Compound; Space group; Case; measured; Theory; Remark; Result
rock-salt SrSe; Fm-3m; -; volume 30.23 Å³/atom (diffraction); r2SCAN+D3(BJ); -; average volume per atom 30.3 Å3/atom
ordered GeS0.25Se0.25Te0.5; Pm; two-dimensional crystal, thickness 1 layer; -; rev-vdW-DF2; doubtful; EA 3.93 eV
ordered Mg0.2Zn0.8Te(11-20) slab; R3m; 8.8 Å slab; -; RPBE; doubtful: it includes the strain energy of another functional's geometry; E_surf 0.19 J m-2
ruthenium vanadium oxide RuVO4; P2_1/c; (010) surface plane, 9.5 Å slab; -; r²SCAN; doubtful: it includes the strain energy of another functional's geometry; E_surf 1.02 J m-2
alpha-cristobalite SiO2(100) slab; -; 5.1 Å slab; SiO2 (amorphous): ionisation energy 9.4 eV; HSE06@PBE; -; E_vac − E_VBM 9.93 eV
chromatite (CaCrO4); -; (110) surface plane, 5.2 Å slab; -; GGA-PBE; doubtful; E_vac − E_VBM 7.49 eV
fcc Ca; Fm-3m; (110) surface, 17.4 Å film; -; GGA-PBE; -; electronic density of states near the Fermi level (within about 0.2 eV) 1.339 states/eV per atom
bcc In; -; Cd_In, substituted fraction x = 1/32; -; BLYP; doubtful; electronic density of states near the Fermi level (within about 0.4 eV) 0.525 states/eV per atom
hafnium silicide HfSi2; C2/c; Bi_Si (next to 4 Hf and 4 Si), substituted fraction x = 1/20; -; GGA-PBEsol; -; "a 3.696 Å; b lattice parameter 14.48 Å; c-axis lattice parameter 3.667 Å; average bond length at the dopant site (8 nearest neighbors) 2.827 Å; volume change per atom 2.908 %"
ordered MoAs0.5P0.5(010) slab; Pmc2_1; 19.2 Å slab; -; GGA-PBE; -; E_surf 2.19 J m-2
PtSeTe; P3m1; -; -; r²SCAN; doubtful: it includes the strain energy of another functional's geometry; formation energy -0.42 eV atom⁻¹
intermetallic Ru3Ni(110) slab; Pmmm; 6.5 Å slab; -; GGA-PBE; doubtful: it includes the strain energy of another functional's geometry; E_surf 2.14 J m-2
SnSiGe2; C2/m; (100) surface, 6.8 Å film, hydrogen-capped; -; LDA; doubtful: it includes the strain energy of another functional's geometry; γ (relative to bulk and molecular H2) 0.161 J m-2
spodumene (LiAlSi2O6); -; -; -; GGA-PBE; -; mean bond length at the Si site for 4-fold coordination 1.639 Å
ScGaGeSiO7; P1; -; -; r²SCAN; doubtful: the cell and its end members may not have kept one structure; Sc2GeSiO7–Ga2GeSiO7 mixing energy (Cm endmembers as reference) 6.739 meV per atom
Mn3Fe3SbP2; P-6; -; -; GGA-PBEsol; -; formation energy -0.39 eV atom⁻¹
cubic GaAs(110) slab; -; 4.1 Å slab; electron affinity 4.07 eV (single crystal, (110) face, photoelectric threshold minus gap); HSE06@PBE; -; EA 3.51 eV
Bi3SbS2TeSe3; Cm; -; -; r2SCAN+rVV10; -; Bi3SbS2Te4–Bi3SbS2Se4 mixing energy (Cm endmembers as reference) -10.88 meV per atom
In3Ga2P4As; R3m; -; -; GGA-PBE; -; electron effective mass m* 0.03 m0
Sn2Si4C5Ge; P3m1; -; -; LAK; doubtful: it includes the strain energy of another functional's geometry; formation energy 0.44 eV atom⁻¹
spinel Mg2SiO4; -; v_Mg^×, 56-atom simulation cell; -; GGA-PBE; -; "total spin moment per cell 2 μ_B; maximum atom-resolved spin moment 0.174 μ_B"
GaAlN2; P3m1; -; -; LDA; -; "calculated max. energy gap near EF 2.884 eV; calculated electronic gap between occupied and empty levels 2.884 eV"
rutile GeO2; P4_2/mnm; -; band gap 4.68 eV (rutile, 10 K, optical absorption); PBE+D3(BJ); -; "calculated max. energy gap near EF 0.959 eV; calculated electronic gap between occupied and empty levels 0.959 eV"
WSeTe; Pnma; -; -; r2SCAN+D3(BJ); -; calculated energy band gap 1.07 eV
intermetallic MnFeNi; I4mm; -; -; GGA-PBE; not the ground state; B0 195 GPa
Hf3ZrN4; P4/mmm; O substituting for N (next to 2 Hf and 4 Zr), 1 in 16; -; r²SCAN; -; electronic density of states near the Fermi level (within about 0.4 eV) 0.320 states/eV per atom
cubic InN; -; -; a = 4.98 Å (3C, 298 K), density 6.97 g/cm³ (cubic, X-ray); GGA-PBE; -; "a 5.049 Å; mass density 6.647 g/cm³; avg. NN distance rNN 2.186 Å; mean bond length at the In site for 4-fold coordination 2.186 Å"
ordered TlCl0.5I0.5; Amm2; two-dimensional crystal, thickness 1 layer; -; GGA-PBEsol; doubtful; E_vac − E_VBM 4.94 eV
ordered Mg0.2Zn0.4Cd0.4O; Cm; -; -; GGA-PBE; doubtful: it includes the strain energy of another functional's geometry; MgZn4O5–MgCd4O5 mixing energy (Cm endmembers as reference) 10.42 meV per atom
ordered W0.5Mo0.5Si2; P2; -; -; GGA-PBE; -; B0 214 GPa
ordered Hf0.5Zr0.5N; C2/m; O_N (next to 2 Hf and 4 Zr), doped with 25% oxygen; -; WC; -; electronic density of states near the Fermi level (within about 0.4 eV) 0.344 states/eV per atom
tantalum tungsten nitride TaW2N3; P-6m2; (11-20) surface plane, 5.8 Å slab; -; r2SCAN+SOC; doubtful: it includes the strain energy of another functional's geometry; E_surf 2.16 J m-2